Calculated properties

According to PET-OMat-S (machine-learned potential), Ti6PtPd (P4/mmm) has a volume of 16.1 Å³/atom.

According to GLLB-SC, Cs2Tl2I3Cl3 (R3m) (+1% biaxial strain in the (0001) plane, other dimensions held) has a theoretical smallest direct gap of 1.589 eV.

At the LDA level, WMo₂NbSe₈ (P6̄m2) shows a density of states within about 0.4 eV of the Fermi level of 0.211 states/eV per atom.

According to PBE+D3, KLaSn₂O₆ (P4/mmm) (remark: doubtful) has a hole mass (harmonic mean over directions) of 2.440 m_e.

According to r2SCAN, willemite-II silicon nitride (I4̄3d) has a formation energy of -1.18 eV/atom. In experiments on Si3N4 (β, P63), the formation enthalpy is -852 kJ/mol.

At the PBEsol level, B2 TiRh (Pm3̄m) shows a volume of 14.5 Å³/atom. In experiments on TiRh (P4/mmm), the volume is 14.60 Å³/atom (diffraction).

According to MACE-MPA-0 (machine-learned potential), MgZnGe₂O₆ (R3) has a formation energy of -2.00 eV/atom.

At the Stillinger-Weber (force field) level, HgZn₅S₃Se₃ (P3m1) (remark: without LO-TO splitting) shows a highest zone-center phonon frequency of 438 cm-1.

According to PBEsol, AlInO3 (R3c) (on the lattice of ScInO3) (remark: without LO-TO splitting) has a highest zone-center phonon frequency of 547 cm-1.

According to r2SCAN, rock-salt ScN (Fm-3m) (-3% biaxial strain in the (001) plane) has a lowest optical phonon at the zone centre (negative if imaginary) of 218.2 cm⁻¹.

At the LDA level, La₂Co₃AuSi₄ (P4̄m2) (remark: doubtful) shows a net magnetic moment of 0.18 μB/atom.

According to WC, orthorhombic iron diselenide has a volume of 16.4 Å³/atom. Measurements on it find a volume of 16.48 Å³/atom (50 K, diffraction).

At the PET-OMat-S (machine-learned potential) level, SnSi₅C₆ (P3m1) (+2.25% isotropic strain within the (0001) plane) shows a volume of 11.9 Å³/atom.

At the PBEsol level, Pb₂In₂O₅ (Ima2) shows a hole mass (harmonic mean over directions) of 1.169 m_e.

According to PBE+rVV10L, an atomically thin sheet of Mo₂SSe₃ (uniaxially strained in-plane by +1%, normal to a shortest lattice vector) has a theoretical band gap of 1.50 eV.

According to r2SCAN, CaCu₂O₂ (I4₁/amd) has a lattice constant a of 5.241 Å, a lattice constant c of 9.547 Å, a density of 5.044 g/cm³, a mean distance to the nearest neighbour of 1.933 Å, a shortest distance from Ca to its first shell of neighbours of 2.278 Å and a longest distance from Ca to its first shell of neighbours of 2.278 Å.